At the r²SCAN+D3(BJ) level, monoclinic tetrafluorobenzene (C6H2F4) (P2_1/c) shows a calculated smallest direct gap of 4.405 eV.
According to DFT-HSE06, trigonal Pb6 S1 Se4 Te1 (P3m1) ((0001) biaxial strain, ε = +2.4%) has a calculated smallest direct gap of 0.898 eV, an energy relative to the unstrained cell of 7.674 meV/atom and a mean in-plane stress, positive in tension of 1.714 GPa.
According to DFT-r2SCAN, hexagonal tungsten disilicide (under uniaxial strain of +1.6% in the [1-100] direction, other dimensions fixed) (remark: doubtful: the gap is so narrow that the bands may be crossed or inverted) has a calculated smallest direct gap of 0.731 eV.
At the DFT-r2SCAN level, tetragonal calcium orthostannate (Ca2SnO4) (I4/mmm) shows a calculated smallest direct gap of 4.101 eV. As measured, Ca2SnO4 (Pbam) has a band gap of 5.05 eV.
At the DFT-HSE06 level, stillwellite-type lead borophosphate shows a calculated smallest direct gap of 6.147 eV.
According to DFT-HSE06, 6H-silicon carbide (P6_3mc) ([11-20], [1-100] shear strain component = +5.4%) has a calculated smallest direct gap of 3.959 eV, a hole mass (harmonic mean over directions) of 0.604 m_e, an energy relative to the unstrained cell of 19.26 meV/atom and a shear stress of 11.12 GPa. In experiments on SiC (6H, P63mc), the hole mass is 1 m_e (p-type, Hall measurements). In experiments on unstrained SiC (cubic, F-43m), the smallest direct gap is 6.0 eV (300 K).
According to DFT (LDA), monoclinic silicon dioxide (SiO2) (P2_1) ([100], [010] shear strain component = +1.5%) has a calculated smallest direct gap of 5.842 eV. Measurements on unstrained SiO2 (P42/mnm) find an optical gap of 8.75 eV (single crystal, 290 K, optical absorption threshold).
At the GW (G0W0 from r²SCAN) level, monoclinic C6H4FNO (P2_1) shows a calculated smallest direct gap of 2.293 eV.
According to DD-r²SCANH, monoclinic In2 Mg1 Se2 Te2 (C2) ((001) biaxial strain, ε = -1.2%) has a calculated smallest direct gap of 2.252 eV.
According to DFT (LDA), rhombohedral At2 H1 La1 (R3m) has a calculated smallest direct gap of 2.551 eV.
According to DFT (LDA), trigonal Hf1 S4 Se6 Sn4 (P3m1) (+2% biaxial strain in (0001), no Poisson relaxation) has a calculated smallest direct gap of 0.847 eV.
At the DD-r²SCANH level, triclinic Al1 Se2 (P1) shows a calculated smallest direct gap of 2.372 eV.